DFT results

We ran LDA on an isolated sheet of Cd3ZnCl8 and found that its ionization potential is 7.90 eV.

We ran PBEsol on NaYIr5Ag5 (Cmm2) (at 12 GPa) and found that its volume is 16.9 Å³ per atom.

We ran PBE+U on LuEuGa2 (Pbcm) and found that its formation energy is -0.43 eV per atom.

We ran AM05 on LaYAl2O6 (I-42m) (remark: doubtful: it includes the strain energy of another functional's geometry) and found that its formation energy is -3.33 eV per atom.

When rhombohedral Bi2RuFeO6 (R3) (ε_biax = +1.6% in the (0001) plane, all other strains zero) is calculated with PBE, the density of states within about 0.2 eV of the Fermi level is 0.756 states/eV per atom, the spin polarisation near the Fermi level is 27.96 %, the largest spin moment on one atom is 3.687 μB, the energy relative to the unstrained cell is 6.152 meV/atom and the mean in-plane stress, positive in tension is 4.769 GPa.

We ran Stillinger-Weber (force field) on trigonal Zn3Hg3Se2Te4 (P3m1) and found that its bulk modulus is 49 GPa.

We ran PBE+U on fresnoite K2V3O8 and found that its lattice constant a is 9.025 Å and its lattice constant c is 5.501 Å. Experiment gives it a = 8.87, c = 5.215 Å (fresnoite type, X-ray diffraction).

When monoclinic Sn4S5TeSe2 (Cm) is calculated with LDA, the density of states within about 0.4 eV of the Fermi level is 0.171 states/eV per atom.

We ran PET-OMat-S+D3(BJ) (machine-learned potential) on monoclinic Mo4Te3S5 (Cm) (biaxial ε∥ = -0.5%, (100) plane) and found that its volume is 19.8 Å³ per atom.

We ran PBEsol on tetragonal PZT 50/50 (P4/mmm) (initial symmetry P4/mmm) and found that its hole mass (harmonic mean over directions) is 0.432 m_e.

When NiAs-type molybdenum mononitride is calculated with PBE, the lattice constant a is 2.857 Å, the lattice constant c is 5.673 Å, the density is 9.104 g/cm³, the mean distance to the nearest neighbour is 2.176 Å, the shortest distance from Mo to its first shell of neighbours is 2.176 Å and the longest distance from Mo to its first shell of neighbours is 2.176 Å. In the lab, MoN (hexagonal) shows a density of 9.18 g/cm³ (theoretical density).

When tetragonal MoGeSi (I4mm) is calculated with r²SCAN+rVV10 (remark: doubtful: it includes the strain energy of another functional's geometry), the formation energy is -0.28 eV per atom.

When CsCl-type SiRu (Pm-3m) (biaxial ε∥ = +0.8%, (001) plane) is calculated with PBEsol (remark: doubtful), the density of states within about 0.2 eV of the Fermi level is 0.119 states/eV per atom.

We ran PBEsol on orthorhombic WCoNi2 (Pmmm) (remark: not the ground state) and found that its density is 12.90 g/cm³, its mean distance to the nearest neighbour is 2.432 Å, its lattice constant a is 2.577 Å, its lattice constant b is 3.627 Å, its lattice constant c is 4.958 Å and its mean distance from the W site to its 12 nearest neighbours is 2.556 Å.

We ran PBEsol on orthorhombic TiGeSi (F222) (ε_[001] = -1.5%, uniaxial) and found that its density of states within about 0.2 eV of the Fermi level is 0.355 states/eV per atom.

When SrHfNi2Sb2 (R3m) is calculated with SevenNet-0 (machine-learned potential) (remark: without LO-TO splitting), the highest zone-center phonon frequency is 227 cm⁻¹.

We ran PBEsol on CaCu5-type SrCu5 (biaxial ε∥ = -1%, (0001) plane) and found that its lattice constant a is 5.130 Å, its lattice constant c is 3.986 Å, its density is 7.410 g/cm³, its mean distance to the nearest neighbour is 2.563 Å, its shortest distance from Sr to its first shell of neighbours is 2.962 Å and its longest distance from Sr to its first shell of neighbours is 3.248 Å. As measured, unstrained SrCu5 (P6/mmm) has a = 5.261, c = 4.058 Å (diffraction).

When CdZnTe2 (P3m1) (+1.5% biaxial strain in the (0001) plane) is calculated with PBE+D3(BJ), the volume is 31.7 Å³ per atom.

When cubic BiCo3F12 (Im-3m) is calculated with PBE+U, the largest spin moment on one atom is 3.270 μB.

When monoclinic SnSi4 (Cm) (biaxial ε∥ = -0.5%, (010) plane) is calculated with PBE, the volume is 22.9 Å³ per atom.

When rhombohedral BiRuO3 (R3c) is calculated with PBE, the volume is 12.4 Å³ per atom.

When hexagonal Zr4ZnGeC2 (P-6m2) is calculated with PET-MAD-S 1.6 (machine-learned potential), the formation energy is -0.80 eV per atom.

When GaSe (P-6m2) is calculated with LDA, the shear modulus (Hill average) is 18.98 GPa, the Young's modulus (Hill average) is 47.44 GPa, the elastic constant C11 is 102.5 GPa, the elastic constant C12 is 29.15 GPa and the elastic constant C13 is 12.16 GPa. Experimentally, GaSe (P-6m2) has a C11 of 105 GPa (Brillouin scattering by Chiang et al.), a C12 of 32.5 GPa (Brillouin scattering by Chiang et al.) and a C13 of 12.2 GPa (ε, single crystal, Brillouin scattering).

We ran PBEsol on orthorhombic AgNaS (Cmcm) and found that its mean electron effective mass is 0.41 electron masses.